Computed values

Compound, Space group, Theory, Remark, Volume [Å³ per atom], measured
Y5PtZn4, P4/mmm, GGA-PBEsol, -, 21.5, -
BeZnCuGaSe4, I-4, HSE, -, 21.0, -
Ba4O3, P-43m, r²SCAN, -, 31.8, -
AuAlSe2, C2/m, DFT-LDA, -, 22.0, -
Fe2Pd6Cu, Fmmm, r²SCAN, -, 14.1, -
Nb3W6TaMo2, Immm, GGA-PBEsol, -, 16.1, -
YB, Cmcm, r²SCAN, -, 18.5, -
Pt4Ni, C2/m, SevenNet-l3i5 (machine-learned potential), -, 14.8, -
VP4, C2/m, MACE-MPA-0 (machine-learned potential), -, 14.9, -
Ge2SnSi2C3, P1, r²SCAN, -, 14.5, -
Ba2Ta15O32, R-3, HSE, -, 12.8, volume 12.61 Å³/atom (diffraction)
zircon-type LaVO4, -, HSE, -, 15.1, LaVO4 (P21/c): volume 13.91 Å³/atom (diffraction)
BaTeO4, P2_1/c, GGA-PBEsol, -, 16.8, "volume 16.71 Å³/atom (295 K, diffraction)"
Sr3Pt, P6_322, vdW-DF3-opt1, -, 40.2, -
TaReSi, P-62m, r2SCAN+SOC, -, 14.7, -
Pb4SnSSe4, R3m, r²SCAN, -, 28.4, -
CsK4CuBi2, R-3m, r²SCAN, -, 39.2, -
TiVWFe7Co2, Cm, PET-OMat-S (machine-learned potential), -, 11.4, -
InAl4AsSbP3, Cm, r²SCAN, -, 23.5, -
ZnTaVO6, Cm, r²SCAN, doubtful, 11.6, -
Sn2Ge2Si9C, Cm, HSE, -, 20.3, -
TiNbC2, P4/mmm, r²SCAN, -, 10.7, -
La6Co2Pd, P-31m, GGA-PBEsol, -, 30.2, -
Pb5CdSe6, C2/m, MACE-MPA-0 (machine-learned potential), -, 29.1, -